GGA-PBE run on ordered Sn0.5Ge0.5Se0.5Te0.5 [R3m] finished: conduction-band effective mass = 0.31 m_0
optB88-vdW run on C [Fmmm], uniaxial strain ∥ [100]: -1% finished: lowest zone-center optical phonon frequency (negative if imaginary) = 843.2 cm-1
EAM (force field) run on PtFe [Pm-3m] (remark: not the ground state) finished: VRH shear modulus G = 66.64 GPa, Young's modulus (Voigt–Reuss–Hill average) = 183.4 GPa, stiffness matrix element C11 = 291.3 GPa, stiffness matrix element C12 = 223.3 GPa, stiffness matrix element C44 = 104.3 GPa, Hill-averaged Poisson ratio = 0.376 [experiment: PtFe (P4/mmm): shear modulus 90.5 GPa (293 K, electromagnetic acoustic resonance), Young's modulus 237.2 GPa (293 K, electromagnetic acoustic resonance), Poisson's ratio 0.31 (293 K, electromagnetic acoustic resonance)]
PET-OMAD-S (machine-learned potential) run on CrReS6 [P4/m], P = 5 GPa finished: average volume per atom = 18.2 Å3/atom
GGA-PBEsol run on Ba2CoCuO6 [P-3m1], -4.5% uniaxial deformation along [0001], cell otherwise fixed (remark: doubtful) finished: maximum atom-resolved spin moment = 0.574 Bohr magnetons, elastic strain energy = 19.86 meV/atom, uniaxial stress (tension positive) = -12.73 GPa
PET-OMAD-S (machine-learned potential) run on Ta2NbN3 [P-6], (10-10) plane strained biaxially by +1% finished: average volume per atom = 11.4 Å3/atom
SevenNet-0+D3(BJ) (machine-learned potential) run on ordered In0.25Ga0.75Te [P3m1], in the InGa3Se4 lattice (remark: without LO-TO splitting) finished: maximum zone-center phonon frequency (no LO-TO splitting) = 335 cm-1
LDA run on Al2NP [P3m1] (remark: without LO-TO splitting) finished: maximum zone-center phonon frequency (no LO-TO splitting) = 658 cm-1
rSCAN run on CuAlSi2O6 [C2/c] (remark: doubtful: it includes the strain energy of another functional's geometry) finished: ΔEf = -2.60 eV atom⁻¹
GGA-PBE run on ordered W0.5Mo0.5N [Pmm2], (010) plane strained biaxially by -1% finished: average volume per atom = 10.2 Å3/atom
GGA-PBEsol run on ordered Hf0.75Ti0.25O2 [P-43m] finished: average volume per atom = 10.5 Å3/atom
AM05 run on LuNbO4 [P-4m2] finished: calculated band gap = 1.43 eV
PET-OMAD-S (machine-learned potential) run on CsTlF3 [Fm-3m], -0.8% biaxial strain in the (110) plane finished: average volume per atom = 21.5 Å3/atom
GGA-PBE run on zinc-blende BeS [F-43m], uniaxial strain ∥ [001]: -2% finished: ρ = 2.372 g cm⁻³, average nearest-neighbor distance = 2.106 angstrom, shortest Be–neighbor distance in the first coordination shell = 2.106 angstrom, longest Be bond length in the first coordination shell = 2.106 angstrom, ⟨ε⊥⟩ = 0.581 % [experiment: unstrained BeS (cubic, F-43m): density 2.36 g/cm³ (298 K)]
vdW-DF-cx run on FeGa3 [P42/mnm] finished: directional harmonic mean hole mass ⟨1/mh*⟩⁻¹ = 1.270 m_0
PW91 run on ordered Zr0.25Hf0.75Si [Pmm2], in the ZrTi3Si4 lattice finished: calculated band gap = 0.00 eV
MACE-MPA-0 (machine-learned potential) run on LaRu2Ge2 [I4/mmm], (110) plane strained biaxially by -2% finished: average volume per atom = 18.7 Å3/atom
GGA-PBEsol run on RhPtO4 [Pmmm] (remark: doubtful: it includes the strain energy of another functional's geometry) finished: ΔEf = -0.71 eV atom⁻¹
GGA-PBEsol run on RuPd [R-3m] (remark: doubtful: it includes the strain energy of another functional's geometry) finished: ΔEf = 0.22 eV atom⁻¹
PET-OMAD-S (machine-learned potential) run on ReO3-type WO3 finished: average volume per atom = 13.8 Å3/atom [experiment: WO3 (P21/c): volume 13.22 Å³/atom (diffraction)]
GGA-PBEsol run on Hf4ZrO10 [C2/m], at 5 GPa finished: unit cell dimension a = 11.72 angstrom, b-axis length = 3.535 angstrom, lattice parameter c = 8.660 angstrom, ρ = 10.26 g cm⁻³, average nearest-neighbor distance = 2.157 angstrom, shortest Hf–neighbor distance in the first coordination shell = 2.152 angstrom
revPBE+D3 run on GaInPSb [R3m], -0.8% uniaxial strain along [0001] (remark: doubtful: the gap is so narrow that the bands may be crossed or inverted) finished: calculated lowest direct bandgap = 0.072 eV
GGA-PBE run on ordered K0.5Na0.5HTe [Pm], +3.6% uniaxial deformation along [010], cell otherwise fixed finished: conduction-band effective mass = 0.31 m_0
GGA-PBE run on Cd2TiGeO6 [R3], (0001) plane strained biaxially by -1% finished: elastic strain energy = 2.632 meV/atom, average in-plane normal stress (+ tensile, − compressive) = -3.333 GPa